Computed values

crystal; symmetry; system; theory; remark; result; experimental value
TiAuCl6; P-1; at the lattice parameters of ZrAuCl6; HSE06+D3(BJ); -; largest local spin magnetic moment μ_spin 0.450 μ_B; -
GaAl2BSb4; Amm2; -; PBEsol; -; "softest optical mode frequency at q = 0 (negative if unstable) 34.35 cm-1; direction-averaged lattice contribution to the thermal conductivity at 300 K 20.04 W/m-K; mean κ_lat of the monoisotopic crystal at T = 300 K 20.49 W/m-K"; -
Sr2TiNbO6; I4/m; -; r2SCAN; -; "unit cell dimension a 5.604 Å; lattice parameter c 7.970 Å; crystal density 5.467 g/cm³; nearest-neighbor distance averaged over all atoms 2.121 Å; shortest Nb nearest-neighbour distance 2.002 Å; first-shell Nb bond distance (max.) 2.004 Å"; -
Cu4AgAl5; P4/mmm; -; r2SCAN; -; volume per atom 14 A^3/atom; -
Föppl-structure lithium peroxide; -; ε_[11-20] = -0.5%, uniaxial; PBEsol; without LO-TO splitting; top zone-centre optical mode 829 cm-1; unstrained LiO (P63/mmc): highest zone-centre phonon = 790 cm⁻¹ (powder, Raman)
BaHfPb2O6; P4mm; -; SevenNet-l3i5 (machine-learned potential); doubtful: it relaxed to a cell whose proportions differ from the given one's by over 8%; volume per atom 16 A^3/atom; -
BaZrSiO5; C2/c; -; vdW-DF; -; volume per atom 15 A^3/atom; -
MgZnSe2; R3m; -; PBEsol; -; static dielectric constant ε_0 9; -
lanthanum aluminum germanide; P-6m2; -; AM05+SOC; -; formation enthalpy -0.7 eV atom⁻¹; -
PbMgSnSe3; Imm2; -; mBEEF; -; m_e* 0.23 m_0; -
CdHfN2; R-3m; +0.8% biaxial strain in the (0001) plane; r2SCAN; -; theoretical smallest valence-to-conduction band gap at the same k-point 2.576 eV; -
Fr2NaGaCl3F3; Fmm2; -; r2SCAN; doubtful: the cell and its end members may not have kept one structure; Fr2NaGaF6–Fr2NaGaCl6 mixing energy (Fm-3m endmembers as reference) 55.16 meV atom⁻¹; -
SiGe7; P-4m2; ε_[110] = -3%, uniaxial; GFN1-xTB (tight binding); without LO-TO splitting; top zone-centre optical mode 319 cm-1; -
Y3PdLi2; P4/mmm; -; LDA; -; theoretical band gap E_g 0.0 eV; -
Co3PtN; Pm-3m; -1% equibiaxial strain in (001); PBEsol; -; "density of states N(E) averaged over approximately E_F ± 0.2 eV 1.025 states/eV per atom; spin polarization around the Fermi energy -60.87 %; largest local spin magnetic moment μ_spin 1.496 μ_B; energy difference ΔE with respect to the unstrained lattice 3.403 meV atom⁻¹; average in-plane stress (σ_xx + σ_yy)/2 (tensile > 0) -5.277 GPa"; -
SnMoS4; R3m; -; vdW-DF3-opt1; -; formation enthalpy -0.6 eV atom⁻¹; -